First-principles data

1. trigonal ordered Cd0.5Zn0.5Se(11-20) [P3m1, No. 156], 4.2 Å slab: DFT-PBEsol ionization potential 6.04 eV
2. monoclinic MgZn4S2O3 [Cm, No. 8]: DFT-r2SCAN (remark: doubtful) hole effective mass mh* harmonically averaged over directions 0.727 m0
3. Zn2C [P42/mnm], (001) surface, 8.2 Å film: DFT-r2SCAN surface energy per unit area 1.51 J m-2
4. trigonal ordered IrPdGe0.5Si0.5(11-20) [P3m1, No. 156], 4.1 Å slab: PET-OMAD-S (machine-learned potential) surface energy per unit area 1.81 J m-2
5. FeAs2 [Pnnm], (100) surface, 10.5 Å film: DFT-r2SCAN average nearest-neighbor distance 2.309 angstrom, vertical distance between the film's topmost and bottommost nuclei 9.809 angstrom, minimum distance between any two atoms 2.254 angstrom
6. In2AlNAs2 [Imm2], (100) surface, 7.7 Å film: DFT-PBE surface energy per unit area 0.27 J m-2
7. karrooite (magnesium dititanate) [Cmcm, No. 63]: rigid-ion Morse (force field) average volume per atom 11.7 Å3/atom [lab value: volume = 11.37 Å³/atom (diffraction)]
8. orthorhombic PtPdSi2 [Pmn2_1, No. 31]: DFT-PBEsol unit-cell edge length a 3.559 angstrom, b-axis lattice constant 5.544 angstrom, lattice constant c 5.966 angstrom, mass density 10.09 g/cc, average nearest-neighbor distance 2.423 angstrom, minimum distance between any two atoms 2.414 angstrom
9. nickel (Ni), (111) slab, 8.0 Å slab: AM05 density of states N(E) averaged over approximately EF ± 0.2 eV 1.779 states/eV per atom, spin polarization near the Fermi level -80.63 %, highest spin magnetic moment among all atomic sites 0.652 μB
10. corundum-type indium oxide(10-11) [R-3c, No. 167], 6.9 Å slab: DFT-PBE E_vac − E_CBM 6.22 eV [lab value: In2O3 (Ia-3): electron affinity = 4.5 eV]
11. hexagonal VTaC2 [P-6, No. 174]: PET-OMAD-S (machine-learned potential) average volume per atom 11.0 Å3/atom
12. rhombohedral SnAsSe3 [R-3, No. 148], ultrathin sheet, 1 monolayer: DFT (LDA) ionization potential 5.31 eV
13. rhombohedral AlBAs2(11-20) [R3m, No. 160], 16.7 Å slab: HSE06@PBE calculated direct band gap 1.405 eV
14. In2Te5 [Cmc21], sheet, 1 layer: PBEsol+D3 E_vac − E_CBM 3.92 eV
15. bcc iron(001) [Im-3m, No. 229], 7.0 Å slab: DFT-PBE density of states N(E) averaged over approximately EF ± 0.2 eV 1.077 states/eV per atom, spin polarization near the Fermi level -41.33 %, highest spin magnetic moment among all atomic sites 3.079 μB
16. hexagonal close-packed silver(0001), 4.7 Å slab: DFT-PBE density of states N(E) averaged over approximately EF ± 0.2 eV 0.297 states/eV per atom
17. rhombohedral NiMn(10-10) [R-3m, No. 166], 4.9 Å slab: DFT-PBEsol (remark: doubtful) density of states N(E) averaged over approximately EF ± 0.2 eV 1.873 states/eV per atom
18. β-silicon carbide(110), 6.2 Å slab, dangling bonds saturated with H: r2SCAN+D3(BJ) (remark: doubtful: it includes the strain energy of another functional's geometry) surface energy γ relative to the bulk crystal and gas-phase H2 0.130 J m-2
19. trigonal BAlN2 [P3m1, No. 156]: DFT-PBEsol calculated bandgap energy 4.00 eV
20. FeB-type titanium monosilicide: DFT-PBE formation enthalpy -0.77 eV/atom [lab value: formation enthalpy = -0.85 eV/atom (orthorhombic)]
21. rhombohedral ordered Mg0.5Cd0.5Te [R3m, No. 160], neutral Cd-on-Te antisite (next to 3 Cd and 1 Mg), biaxially strained by -2% in the (0001) plane ({111} in cubic notation), cell of 28 atoms, elemental reference states: DFT-r2SCAN (remark: doubtful: it includes the strain energy of another functional's geometry) energy of formation 3.57 eV
22. MgZnSSe [R3m], (11-20) surface, 8.0 Å film: DFT-r2SCAN E_vac − E_CBM 3.26 eV
23. rhombohedral ordered InP0.5Sb0.5 [R3m, No. 160]: PET-MAD-S 1.6 (machine-learned potential) C44 21.17 GPa
24. monoclinic Sc2AlN3 [P2/m, No. 10], neutral interstitial H atom, 24-atom cell, μi = μi(pure element): DFT-PBE energy of formation 1.16 eV
25. CrF3 [R-3c], neutral F vacancy, 32-atom cell: DFT-PBEsol total spin moment per cell 25 μB, highest spin magnetic moment among all atomic sites 2.604 μB
26. hexagonal NbW2MoS8 [P-6m2, No. 187], substitutional Sb on the S site (site 4 of 4), with 3.12% antimony: r2SCAN+D3(BJ) unit-cell edge length a 3.192 angstrom, lattice constant c 25.11 angstrom, average distance from the dopant site to its 3 nearest neighbors 2.921 angstrom, change in cell volume per atom 1.192 %
27. tetragonal MnCuZn2 [P4/mmm, No. 123]: DFT-PBE density of states N(E) averaged over approximately EF ± 0.2 eV 0.489 states/eV per atom, mean Fermi velocity ⟨vF⟩ 5.316 10⁵ m/s, spin polarization near the Fermi level -33.35 %, highest spin magnetic moment among all atomic sites 2.740 μB
28. rock-salt ZrN [Fm-3m], neutral B interstitial, 32-atom cell, N-rich: DFT-PBEsol (remark: doubtful) energy of formation 3.93 eV
29. tin monosulfide (SnS), ultrathin sheet: DFT-HSE06 E_vac − E_CBM 2.83 eV
30. LaIrSi3 [I4mm], neutral Ir-on-Si antisite (5-fold site), 25-atom cell, from the pure elements: PET-OMat-S (machine-learned potential) energy of formation -0.12 eV
31. hexagonal HfMoN2(11-20) [P-6m2, No. 187], 7.4 Å slab: DFT (LDA) work function 3.93 eV
32. monoclinic ordered Hf0.25Ti0.75O2 [P2, No. 3], neutral Ti vacancy (site 1 of 3), 24-atom supercell: DFT-PBE total spin moment per cell 4 μB, highest spin magnetic moment among all atomic sites 0.420 μB